We ran PET-OMat-S (machine-learned potential) on orthorhombic calcium scandate (#62) (+3.6% shear strain between [100] and [010]) and found that its strain energy Es is 3.326 meV/atom and its shear stress τ is 2.447 GPa. We ran DFT (r2SCAN) on tetragonal SnMg₂SiN₄ (#82) (-4.5% biaxial strain in the (001) plane) and found that its strain energy Es is 29.40 meV/atom and its mean in-plane stress (negative in compression) is -9.229 GPa. When rhombohedral arsenic telluride (+0.8% uniaxial strain along [0001]) is calculated with HSE06+D3, the calculated band gap is 0.44 eV. Experimentally, unstrained As2Te3 (monoclinic, C2/m) has a band gap of 1.0 eV (0 K). When monoclinic ZnKSbBr₂Cl₄ (#5) is calculated with DFT (PBEsol) (remark: without LO-TO splitting), the ω_max(Γ) is 234 1/cm. When zinc blende magnesium selenide (+3% biaxial strain in the (001) plane) is calculated with hybrid DFT (HSE06), the calculated minimum direct band gap is 3.426 eV, the median of the energy distribution of optical transitions is 7.282 eV, the strain energy Es is 6.329 meV/atom and the mean in-plane stress (negative in compression) is 1.258 GPa. Measurements on unstrained MgSe (zinc blende, F-43m) find a band gap of 4.05 eV (300 K). When cubic Al₂Pd (#225) (-1.5% biaxial strain in the (110) plane, other dimensions held) is calculated with MEAM (force field), the strain energy Es is 5.108 meV/atom and the mean in-plane stress (negative in compression) is -3.614 GPa. We ran DFT (PBEsol) on monoclinic Ag₂BaGeSSe₃ (#8) (-1.5% uniaxial strain along [100]) and found that its density of states N(E) averaged over approximately EF ± 0.2 eV is 0.013 states/eV per atom, its strain energy Es is 0.501 meV/atom and its uniaxial normal stress (compression negative) is -0.391 GPa. When Au6In2Ag (C2/m) is calculated with DFT (r2SCAN), the E_f is -0.12 eV atom⁻¹. When β-hafnium is calculated with PBEsol+SOC, the calculated band gap is 0.00 eV. In the lab, Hf (P63/mmc) shows a band gap of 0 eV (a metal, no gap). We ran DFT (PBEsol) on Pb4Sn3S7 (Imm2) (-4.5% uniaxial strain along [100]) and found that its cell volume per atom is 24.4 Å³ per atom. We ran PET-OMat-S (machine-learned potential) on PtPd2Tl (P4/mmm) and found that its wavenumber of the lowest-lying optical phonon at the Brillouin zone centre (negative if imaginary) is 86.54 1/cm. We ran DFT (r2SCAN) on rhombohedral Cr₆V₇ (#166) (+4.5% biaxial strain in the (0001) plane) and found that its mean in-plane stress (negative in compression) is 12.77 GPa. We ran PET-OMAD-S (machine-learned potential) on hexagonal CdZr₄C₃ (#194) and found that its bulk modulus B is 126 GPa. When Sr2SnO4 (P21/c) (+0.8% uniaxial strain along [010]) is calculated with DFT (PBEsol), the cell volume per atom is 16.3 Å³ per atom. When MnAl (Pm-3m) (spins up-up-down-down) is calculated with DFT-LDA, the density of states N(E) averaged over approximately EF ± 0.4 eV is 1.150 states/eV per atom, the largest local magnetic moment (spin contribution) is 1.505 μB and the ΔE vs. the calculation with initially parallel spins is 75.41 meV per Mn atom. When MnAl (τ, P4/mmm) is measured, the ordered moment is 1.94 μB (for Mn). When Cs6H2ClF3 (Cm) is calculated with DFT (PBEsol), the effective mass of electrons is 0.51 m0. We ran DFT-LDA on monoclinic GaIn₅NAs₅ (#8) (at 4 GPa) and found that its calculated band gap is 0.00 eV. We ran DFT (r2SCAN) on orthorhombic Ni₂PdPt₂Co₃ (#47) and found that its lattice constant a is 3.649 Å, its unit-cell parameter b is 3.690 Å, its unit-cell edge length c is 7.513 Å, its crystallographic density Dx is 12.98 g/cc, its mean nearest-neighbour (NN) spacing is 2.566 Å and its smallest first-neighbour distance of platinum is 2.557 Å. We ran DFT (PBEsol) on hexagonal AlTa₁₂Si₅C₆ (#189) and found that its density of states N(E) averaged over approximately EF ± 0.4 eV is 0.358 states/eV per atom. When monoclinic phosphoric acid (#8) (at 4 GPa) is calculated with rev-vdW-DF2, the calculated band gap is 5.82 eV. We ran DFT (r2SCAN) on SbAlPAs (R3m) (remark: doubtful: it includes the strain energy of another functional's geometry) and found that its E_f is 0.10 eV atom⁻¹. We ran rMS-RPBEl on rhombohedral NiVLu₂O₆ (#148) and found that its magnetic moment per atom is 0.30 μ_B/atom. When CIN (Pmmn) (at 1.5 GPa) is calculated with HSE06+D3, the calculated band gap is 4.94 eV. When monoclinic NiV₅Ge₄ (#6) is calculated with hybrid DFT (HSE06), the calculated band gap is 0.00 eV. When Y3Pd2In7 (R-3m) is calculated with MACE-MPA-0 (machine-learned potential), the wavenumber of the lowest-lying optical phonon at the Brillouin zone centre (negative if imaginary) is -44.30 1/cm. When rhombohedral Al₇P₂As₃N₂ (#160) is calculated with PET-OMat-S (machine-learned potential), the arithmetic mean of the Voigt and Reuss shear moduli is 28.38 GPa, the VRH Young's modulus is 76.49 GPa, the c11 is 108.1 GPa, the c12 is 77.78 GPa, the c13 is 48.99 GPa and the c33 is 193.7 GPa. When orthorhombic SnSb₃ (#25) is calculated with DFT (PBEsol) (remark: doubtful: it relaxed to a cell whose proportions differ from the given one's by over 8%), the density of states N(E) averaged over approximately EF ± 0.2 eV is 0.499 states/eV per atom, the average vF is 6.858 10⁵ m/s and the ΔE (vs. R3̄m phase) is 10.02 meV/atom. When Pd3Co7 (C2/m) is calculated with DFT (r2SCAN), the density of states N(E) averaged over approximately EF ± 0.2 eV is 0.750 states/eV per atom, the spin polarisation of the electronic states near the Fermi level is -67.72 % and the largest local magnetic moment (spin contribution) is 2.117 μB. We ran rSCAN on orthorhombic NiRuMoW (#25) and found that its density of states N(E) averaged over approximately EF ± 0.2 eV is 0.928 states/eV per atom and its average vF is 3.557 10⁵ m/s. We ran hybrid DFT (HSE06) on monoclinic IrBa₃O₆ (#12) (+2.4% biaxial strain in the (010) plane) and found that its lattice constant a is 10.72 Å, its unit-cell parameter b is 5.938 Å, its unit-cell edge length c is 6.449 Å, its crystallographic density Dx is 6.777 g/cc, its mean nearest-neighbour (NN) spacing is 2.145 Å and its smallest first-neighbour distance of iridium is 1.936 Å. We ran hybrid DFT (HSE06) on hexagonal AlMn₄C₂As (#187) (spins ferromagnetic) (remark: doubtful) and found that its cell volume per atom is 12.3 Å³ per atom. When monoclinic Al₃Cu₆Eu₂Ba (#12) (+1.2% biaxial strain in the (010) plane) is calculated with DFT (PBEsol), the lattice constant a is 7.456 Å, the unit-cell parameter b is 12.69 Å, the unit-cell edge length c is 5.782 Å, the crystallographic density Dx is 6.082 g/cc, the mean nearest-neighbour (NN) spacing is 2.594 Å and the smallest first-neighbour distance of copper is 2.462 Å.